Simulation summary

HfNI (Pmmn)
functional: HSE06+D3
calculated E<sub>g</sub>^dir: 2.62 eV
crystallographic density D<sub>x</sub>: 7.73 g/cm^3
E<sub>compound</sub> − E<sub>competing</sub> phases: -104 meV atom⁻¹

Na<sub>3</sub>LuF<sub>6</sub> (#8)
functional: r2SCAN+rVV10
calculated E<sub>g</sub>^dir: 6.78 eV

LiBi<sub>2</sub>VO<sub>6</sub> (#146)
functional: r2SCAN
calculated E<sub>g</sub>^dir: 2.25 eV

CaBi<sub>2</sub>SnI<sub>4</sub> (#164)
functional: HSE06
calculated E<sub>g</sub>^dir: 0.68 eV

CaGe<sub>3</sub>HCl<sub>5</sub> (#156)
functional: vdW-DF-cx
calculated E<sub>g</sub>^dir: 0.96 eV

SrGa<sub>2</sub>SnO<sub>6</sub> (#12)
functional: HSE06
calculated E<sub>g</sub>^dir: 5.08 eV
crystallographic density D<sub>x</sub>: 5.26 g/cm^3
E<sub>compound</sub> − E<sub>competing</sub> phases: 65 meV atom⁻¹

NaLi<sub>2</sub>PH<sub>2</sub> (#26)
functional: r2SCAN+rVV10
calculated E<sub>g</sub>^dir: 2.97 eV

Li2HF (P-3m1)
functional: r2SCAN
calculated E<sub>g</sub>^dir: 5.28 eV

CdZnGe<sub>2</sub>O<sub>6</sub> (#146)
functional: HSE06
calculated E<sub>g</sub>^dir: 3.93 eV
crystallographic density D<sub>x</sub>: 6.54 g/cm^3
E<sub>compound</sub> − E<sub>competing</sub> phases: 45 meV atom⁻¹

RbAgTe (#109)
functional: HSE06
calculated E<sub>g</sub>^dir: 1.21 eV

KSbP<sub>2</sub>Se<sub>6</sub> (#4)
functional: HSE06
calculated E<sub>g</sub>^dir: 2.58 eV

gamma-CuI
functional: HSE06
calculated E<sub>g</sub>^dir: 2.67 eV
measured: band gap 2.95 eV

Ba<sub>7</sub>B<sub>16</sub>O<sub>31</sub> (#5)
functional: r2SCAN
calculated E<sub>g</sub>^dir: 4.16 eV

β-SnS (Cmcm)
functional: HSE06
calculated E<sub>g</sub>^dir: 0.95 eV
measured: SnS (orthorhombic, Pnma): smallest direct gap 1.3 eV (approximate)

HfSeS<sub>2</sub> (#11)
functional: HSE06
calculated E<sub>g</sub>^dir: 1.33 eV

AsBrCl<sub>4</sub> (#215)
functional: HSE06
calculated E<sub>g</sub>^dir: 1.92 eV

TlPbLaCl<sub>6</sub> (#174)
functional: HSE06
calculated E<sub>g</sub>^dir: 4.18 eV

Zn<sub>3</sub>SeS<sub>2</sub> (#31)
functional: HSE06
calculated E<sub>g</sub>^dir: 2.64 eV
crystallographic density D<sub>x</sub>: 4.48 g/cm^3
E<sub>compound</sub> − E<sub>competing</sub> phases: 8 meV atom⁻¹

PbHgO<sub>2</sub> (#166)
functional: HSE06
calculated E<sub>g</sub>^dir: 2.78 eV

LiBF<sub>3</sub>(BF<sub>4</sub>) (#143)
functional: HSE06
calculated E<sub>g</sub>^dir: 9.84 eV

PbBiO2Cl (I4mm)
functional: HSE06
calculated E<sub>g</sub>^dir: 2.85 eV
measured: PbBiO2Cl (alloy, I4/mmm): band gap 2.4 eV (absorption edge in diffuse reflectance at ambient pressure)

BaAgF<sub>5</sub> (#119)
functional: HSE06
calculated E<sub>g</sub>^dir: 1.88 eV

NbO<sub>2</sub>F (#74)
functional: HSE06
calculated E<sub>g</sub>^dir: 2.72 eV
measured: NbO2F (alloy, Pm-3m): band gap 3.1 eV (diffuse reflectance)

CuAlSn<sub>2</sub>P<sub>4</sub> (#82)
functional: r2SCAN
calculated E<sub>g</sub>^dir: 1.01 eV